Computed values

Cu₂SbBr (R3̄m, no. 166) / PBE (remark: without LO-TO splitting) / highest optical phonon frequency at Γ: 169 1/cm
Y₂BiO₂ (I4/mmm, no. 139) / PBEsol (remark: without LO-TO splitting) / highest optical phonon frequency at Γ: 535 1/cm
CdCN₂ (R3̄m, no. 166) / r2SCAN (remark: without LO-TO splitting) / highest optical phonon frequency at Γ: 2074 1/cm
tetragonal BaTiO₃ / optB88-vdW (remark: without LO-TO splitting) / highest optical phonon frequency at Γ: 555 1/cm [experiment: highest zone-centre phonon 520 cm⁻¹ (tetragonal perovskite, powder, 300 K, Raman spectroscopy)]
Cu4SSe (Amm2) / PBE (remark: without LO-TO splitting) / highest optical phonon frequency at Γ: 369 1/cm
In₄NPAs₂ (P4̄2m, no. 111) / PET-MAD-S 1.6 (machine-learned potential) (remark: without LO-TO splitting) / highest optical phonon frequency at Γ: 424 1/cm
LaNbC₂ (P4/mmm, no. 123) / PBE (remark: without LO-TO splitting) / highest optical phonon frequency at Γ: 575 1/cm
PdTe₂, isolated sheet, in-plane strain: -2%, biaxial / PBEsol (remark: without LO-TO splitting) / highest optical phonon frequency at Γ: 232 1/cm
ceria (CeO2) (Fm-3m), +2% biaxial strain in the (111) plane, other dimensions held / PBEsol (remark: without LO-TO splitting) / highest optical phonon frequency at Γ: 409 1/cm [experiment: unstrained CeO2 (cubic fluorite, Fm-3m): highest zone-centre phonon 464 cm⁻¹ (ceramic, 300 K, Raman scattering)]
Sn₂SiGe₃ (P3m1, no. 156) / SevenNet-l3i5 (machine-learned potential) (remark: without LO-TO splitting) / highest optical phonon frequency at Γ: 317 1/cm
TaH₂ (Fm3̄m, no. 225) / r2SCAN (remark: without LO-TO splitting) / highest optical phonon frequency at Γ: 1306 1/cm
MnSe (P6₃/mmc, no. 194), +1.5% equibiaxial strain in (101̄0) / PBEsol (remark: without LO-TO splitting) / highest optical phonon frequency at Γ: 194 1/cm
rhombohedral Sb, at 1.5 GPa / SevenNet-l3i5 (machine-learned potential) (remark: without LO-TO splitting) / highest optical phonon frequency at Γ: 144 1/cm [experiment: Sb (R-3m) at ambient pressure: highest zone-centre phonon 150.8 cm⁻¹ (single crystal, 290 K, femtosecond pump-probe reflectivity)]
Mo₂SeS₃, isolated sheet, in-plane strain: -0.8%, biaxial / CHGNet 0.3.0 (machine-learned potential) (remark: without LO-TO splitting) / highest optical phonon frequency at Γ: 403 1/cm
MgCdS₂ (R3̄m, no. 166), uniaxial [112̄0] strain of -1.6% / PBE (remark: without LO-TO splitting) / highest optical phonon frequency at Γ: 276 1/cm
3C-GeC, uniaxial [111] strain of +2.4% / PET-OMAD-S (machine-learned potential) (remark: without LO-TO splitting) / highest optical phonon frequency at Γ: 651 1/cm